| Crystal | Symmetry | Case | Functional | Remark | Result | experiment |
|---|---|---|---|---|---|---|
| MoSi4Zr3 | Pm | - | MACE-MPA-0 (machine-learned potential) | - | formation energy from the elements -0.7 eV per atom | - |
| ordered Ga0.5Al0.5 | Pm-3m | - | MACE-MPA-0 (machine-learned potential) | - | atomic volume 18 Å³/atom | - |
| SnO2 | C2 | - | LDA | - | atomic volume 25 Å³/atom | SnO2 (P42/mnm): volume = 11.91 Å³/atom (diffraction) |
| Sn5ZnO6 | Pmm2 | +2% uniaxial strain along [010], other dimensions held | HSE06@PBE | - | calculated band gap 0.8 eV | - |
| CGe2Si | P3m1 | - | PBE | doubtful: it includes the strain energy of another functional's geometry | formation energy from the elements 0.7 eV per atom | - |
| Mn | Fm-3m | at 6 GPa | PBEsol | - | ρ_calc 8.980 g cm⁻³; avg. NN distance r_NN 2.431 Å; closest interatomic contact involving manganese 2.431 Å | Mn (complex cubic, I-43m) at ambient pressure: density = 7300 kg/m³ (293 K) |
| Al2Ga6N7P | Cm | - | PET-OMat-S (machine-learned potential) | - | incompressibility 149 GPa | - |
| monoclinic Ge2In2O7 | - | +5.4% shear deformation between [100] and [010] | PBE | - | effective mass of electrons 0.24 m0 | - |
| SiGe | P3m1 | +0.75% biaxial strain in the (0001) plane | GFN1-xTB (tight binding) | without LO-TO splitting | maximum zone-center phonon frequency (no LO-TO splitting) 384 cm^-1 | Si0.5Ge0.5 (diamond-type random alloy, Fd-3m): highest zone-centre phonon = 490 cm⁻¹ (film, 300 K, Raman scattering) |
| AgLiS | Cmcm | - | LDA | doubtful | lattice constant c 7.110 Å | - |
| ordered CdS0.5Se0.5 | Cm | ordered, space group Cm, 50% unlike pairs | HSE06@PBE | - | calculated band gap 1.6 eV | - |
| NbO8TiV2 | Cmmm | -1% strain applied along the [100] axis | PBE | - | atomic volume 11 Å³/atom | - |
| Au2P2Pb | Cmcm | (001) in-plane biaxial strain of +0.75% | PBEsol | - | longest Pb–X distance (X = first-shell neighbor) 3.272 Å; lattice strain Δd/d_0 of the (001) planes -0.427 % | - |
| ZrSnS4 | - | sheet | HSE06 | - | ionization energy 7.2 eV | - |
| AsAuK2 | Cmcm | (001) in-plane biaxial strain of +1% | PET-MAD-S 1.6 (machine-learned potential) | - | strain energy 0.807 meV atom⁻¹; average of the two in-plane principal stresses (tension taken as positive) 0.430 GPa | - |
| SnGeSi2O8 | C2 | -1% biaxial strain in the (010) plane | r2SCAN | - | lattice parameter a 7.044 Å; lattice parameter b 7.120 Å; lattice constant c 7.112 Å; ρ_calc 3.496 g cm⁻³; avg. NN distance r_NN 1.660 Å; shortest Si–neighbor distance in the first coordination shell 1.622 Å | - |